- perovskite potassium zinc trifluoride: DFT (PBEsol) (remark: doubtful) direction-averaged hole mass m_h (harmonic mean) 1.093 m_0
- V-Pt-Ni compound VPtNi (space group C2/c), (001) slab, thickness t = 4.3 Å: AM05 (remark: doubtful: it includes the strain energy of another functional's geometry) surface energy σ 2.22 J/m²
- Cd3S2Se (space group P3m1), Mn substituting for Cd (site 5 of 6), 1 in 18: DFT-LDA (remark: doubtful) total magnetic moment per cell 4.996 Bohr magnetons
- LaYP₂O₈ (space group I4̄m2), neutral O vacancy (V_O) (site 1 of 2), supercell size: 36 atoms, reference: pure elements: MACE-MPA-0 (machine-learned potential) formation enthalpy 5.14 eV
- La₂C₂IBr, neutral Br-on-I antisite defect (Br_I) in a sheet, 24-atom host supercell: r2SCAN meta-GGA D(E) averaged from about 0.4 eV below to about 0.4 eV above E_F 0.257 states/eV per atom
- Ag-Pt-Au compound AgPt₃Au₂ (space group C2): PET-OMat-S (machine-learned potential) ΔE_f 0.02 eV/atom
- zirconium nickel platinum germanide (Zr₂NiPtGe₂) (space group P4̄m2): DFT (PBEsol) direction-averaged hole mass m_h (harmonic mean) 0.535 m_0
- Cd₅ZnS₅Se (space group P2): DFT (PBEsol) a 5.781 angstrom, b lattice parameter 5.782 angstrom, length of lattice vector c 9.132 angstrom
- barium zirconium niobium oxide (Ba₂ZrNbO₆) (space group Fm3̄m): DFT (PBE) a 8.345 angstrom
- α-tellurium(IV) oxide: DFT (PBEsol) theoretical bandgap 2.81 eV [experiment: band gap = 3.58 eV (powder, 295 K, diffuse reflectance)]
- wurtzite gallium monoarsenide(101̄0) surface, thickness t = 7.0 Å: DFT (PBEsol) (remark: doubtful: it includes the strain energy of another functional's geometry) surface energy σ 0.57 J/m² [experiment: GaAs (F-43m): surface energy = 0.87 J/m² ((110) face, fracture energy, fracture experiments)]
- palladium nickel silicide (PdNiSi₂) (space group P2₁), (100) slab, thickness t = 9.0 Å: DFT (PBEsol) D(E) averaged from about 0.2 eV below to about 0.2 eV above E_F 0.370 states/eV per atom
- gallium aluminum phosphide (GaAl₆P₇) (space group Cm), neutral Al-on-P antisite defect (Al_P) (site 7 of 7), 42-atom host supercell: DFT (PBEsol) mean radial displacement of the defect's first coordination shell (positive outward) 0.157 angstrom, maximum displacement of a host atom from its unrelaxed position 0.258 angstrom
- strontium bismuth oxide (SrBi₂O₆) (space group P3̄1m), substitutional Cl impurity at the O site (Cl_O), 1 in every 18 substituted: r2SCAN meta-GGA (remark: doubtful: it includes the strain energy of another functional's geometry) substitution energy E_sub 0.87 eV
- GaBP₂ (space group R3m): DFT-LDA (remark: doubtful: the gap is so narrow that the bands may be inverted) average electron effective mass 0.31 m_0
- tetragonal PbTiO3 (space group P4mm), neutral Ti vacancy, 30-atom cell: HSE06 hybrid DFT theoretical largest energy gap near the Fermi level 1.401 eV, theoretical E_gap (HOMO-LUMO) 1.216 eV
- ordered Ga₀.₅Al₁.₅O₃ (space group Cm), neutral Al vacancy (V_Al) (site 3 of 3), 30-atom host supercell: DFT (PBE) theoretical largest energy gap near the Fermi level 3.707 eV, theoretical E_gap (HOMO-LUMO) 0.000 eV [experiment: Ga0.5Al1.5O3 (alloy, R-3c): band gap = 7.88 eV (film, XPS energy-loss onset)]
- 1T-HfS2 (space group P-3m1), I substituting for S, under +1.6% of biaxial strain in the (0001) plane, 1 in 18: PET-MAD-S 1.6+D3(BJ) (machine-learned potential) substitution energy E_sub 0.63 eV
- InGa₂Al₃As₂P₄ (space group P1): optB88-vdW (remark: doubtful: it includes the strain energy of another functional's geometry) mixing energy relative to InGa₂Al₃P₆ and InGa₂Al₃As₆ in the Cm structure 5.499 meV per atom
- Fe-Co-Pt-Ni compound Fe₂Co₂PtNi (space group Amm2): DFT (PBEsol) ΔE_f -0.06 eV/atom
- HfSnSiGeO8 (space group I-4m2): MS2 average electron effective mass 0.33 m_0
- Na₃Cl₂Br(110) surface (space group I4/mmm), thickness t = 5.7 Å: r2SCAN meta-GGA IP 7.00 eV
- Mo2Se3Te (space group P3m1), neutral Te vacancy, 24-atom cell, from the pure elements: r²SCAN+rVV10 (remark: doubtful: it includes the strain energy of another functional's geometry) formation enthalpy 2.19 eV
- Al₂NP(112̄0) surface (space group P3m1), thickness t = 15.7 Å: PW91 EA 4.27 eV
- yttrium aluminum tin silicide (Y₂AlSnSi₂) (space group C2/m), (010) slab, thickness t = 6.2 Å: DFT (PBE) electron work function 3.71 eV
- lithium lutetium chloride (Li₂LuCl₅) (space group I4/m), (100) slab, thickness t = 12.1 Å: HSE06@PBE EA 3.29 eV
- Pt-Ni-Cu-Al compound PtNiCuAl₃ (space group P4mm), neutral Pt vacancy (V_Pt), 24-atom host supercell: r2SCAN meta-GGA (remark: doubtful: the result may have an error that comes from the set-up or the analysis) mean radial displacement of the defect's first coordination shell (positive outward) -0.058 angstrom
- ordered InSe₀.₅S₀.₅ (space group P3m1), nanosheet, 3 monolayers: PBE+D3 (remark: doubtful) IP 5.88 eV
- W₃MoS₇Te (space group Cm), nanosheet, number of layers: 1: DFT-LDA direction-averaged hole mass m_h (harmonic mean) 0.819 m_0
- spinel cadmium thiochromite (space group Fd3̄m), substitutional Pt impurity at the Cr site (Pt_Cr), 25% Pt-doped: PBE0 total magnetic moment per cell 8 Bohr magnetons, maximum spin magnetic moment on a single atom 2.968 Bohr magnetons
- ZnTe (zinc telluride) (space group I4̄m2), ε_biaxial = +1.5%, strain plane (001): DFT (PBEsol) a 4.356 angstrom, length of lattice vector c 5.933 angstrom
- cubic Ag2O (space group Pn-3m), (111) surface, 8.1 Å film: SevenNet-0 (machine-learned potential) surface energy σ 0.47 J/m²